## Zr2FeIr (space group P4/mmm, no. 123), spins up-up-down
DFT (PBEsol) results
N(E) within ~0.4 eV of E_F: 0.744 states/eV per atom
DOS spin polarization near E_F: 8.63 %
largest local magnetic moment (spin contribution): 1.256 μ_B

## Co5Zn3 (space group Cmmm, no. 65)
MACE-MPA-0 (machine-learned potential) results
lowest optical-branch frequency at the BZ center (negative for an imaginary mode): 63.62 1/cm

## Heusler NbCo2Al (space group Fm-3m), -0.5% uniaxial strain along [001]
vdW-DF-cx results
net magnetic moment μ: 0.50 μB/atom
experiment: unstrained NbCo2Al (Fm-3m): saturation moment per atom 0.338 μB (at 4.2 or 5 K)

## Pb3SnMgTe5 (space group R3m, no. 160)
AK13 results
calculated min. direct gap: 1.234 eV

## CaRuO4 (space group I41/amd)
mBEEF results
remark: doubtful: it includes the strain energy of another functional's geometry
E_form: -1.89 eV/atom

## La2NiO4 (space group I4/mmm, no. 139)
PBEsol+SOC results
net magnetic moment μ: 0.00 μB/atom

## TaSe2 (space group P-6m2)
rev-vdW-DF2 results
volume per atom: 22.0 A^3/atom
experiment: TaSe2 (P63/mmc): volume 21.75 Å³/atom (diffraction)

## TaNb3Fe8 (space group R3m), no spin
DFT (r2SCAN) results
calculated band gap: 0.00 eV

## Rb2TlAuH6 (space group Fm-3m, no. 225)
hybrid DFT (HSE06) results
N(E) within ~0.2 eV of E_F: 0.148 states/eV per atom

## La2ZrSn2 (space group Immm, no. 71)
hybrid DFT (HSE06) results
B_0: 66 GPa

## C5H4Cl2OS2 (space group C2/c, no. 15)
HSE06+D3(BJ) results
remark: without LO-TO splitting
maximum zone-center phonon frequency (no LO-TO splitting): 3206 1/cm

## Hg2Pt2Ga (space group C2/c, no. 15)
vdW-DF2 results
remark: doubtful: it includes the strain energy of another functional's geometry
energy difference ΔE with respect to the Immm phase: -11.89 meV per atom